ordered Hf₀.₅Zr₀.₅NiAl (P-62m); PET-OMat-S (machine-learned potential); lowest zone-center optical phonon frequency (negative if imaginary): -25.99 cm^-1
Fe1 Ge2 Mn3 O8 (Imma); PBE+U; cell volume per atom: 11.7 A^3/atom
MnFeCo3Ni3 (P4mm); SevenNet-l3i5 (machine-learned potential); elastic stiffness constant C44: 125.9 GPa; ν (Hill average): 0.245; aggregate compressional wave velocity VP: 5.195 km/s; vt (polycrystal): 3.017 km/s; elastic-constant Debye temperature TD: 449.1 K
ordered Sn₀.₁₂₅Si₀.₃₇₅Ge₀.₅ (Amm2); DFT (PBE); cell volume per atom: 23.9 A^3/atom
ordered AgGa₀.₅Al₀.₅O₂ (C2/m), at 10 gigapascals; DFT (PBEsol); average electron effective mass: 0.27 m₀
LaSe (Fm-3m), on the lattice of LaTe; SevenNet-l3i5 (machine-learned potential) (remark: without LO-TO splitting); highest-frequency Γ mode without LO–TO splitting: 86 cm^-1
ordered Mg₁.₅Zn₀.₅SnO₄ (R-3m), +1.6% [0001] uniaxial strain, lateral dimensions fixed; DFT (PBEsol); mean NN distance: 2.017 Å; shortest O nearest-neighbour distance: 1.985 Å; longest O bond length in the first coordination shell: 2.111 Å
SnGeSb4Te8 (P2/m), +1.5% uniaxial strain along [100], other dimensions held; rev-vdW-DF2; mean NN distance: 3.040 Å; shortest Sb nearest-neighbour distance: 3.020 Å; longest Sb bond length in the first coordination shell: 3.269 Å
Al2 Ba1 Ga2 (C2/m); SevenNet-l3i5 (machine-learned potential); cell volume per atom: 23.4 A^3/atom
Ag1 Au1 P2 Sr2 (P-6m2); PET-OMat-S (machine-learned potential); cell volume per atom: 23.7 A^3/atom
Sn4S7Se (Cm), +2% uniaxial strain along [001]; PBE+D3(BJ); a-axis lattice constant: 13.27 Å; b: 3.675 Å; lattice constant c: 13.03 Å; crystal density: 4.659 g/cm^3; mean NN distance: 2.595 Å; shortest Se nearest-neighbour distance: 2.694 Å
C5 Ti3 W3 (Cm), (001) biaxial strain, ε∥ = +2.4%, ε⊥ = 0; DFT (PBEsol); mean NN distance: 2.074 Å; shortest C nearest-neighbour distance: 2.025 Å; longest C bond length in the first coordination shell: 2.239 Å
ordered W₀.₅Mo₀.₅PI (P-6m2); DFT (PBE) (remark: doubtful: it includes the strain energy of another functional's geometry); formation energy: 0.36 eV per atom
Nb1 S8 W3 (Imm2), under biaxial strain of -3% in the (010) plane; r2SCAN+D3(BJ); a-axis lattice constant: 3.114 Å; b: 24.70 Å; lattice constant c: 5.400 Å; crystal density: 7.203 g/cm^3; mean NN distance: 2.393 Å; shortest S nearest-neighbour distance: 2.387 Å
In1 S1, free-standing 2D crystal, biaxially strained in plane by -1%; PW91; EA: 3.72 eV
Cd1 H2 O2 (P-3m1); MACE-MPA-0+D3(BJ) (machine-learned potential); cell volume per atom: 10.1 A^3/atom; vs measured: Cd1 H2 O2 (Cm): volume = 9.85 Å³/atom (diffraction)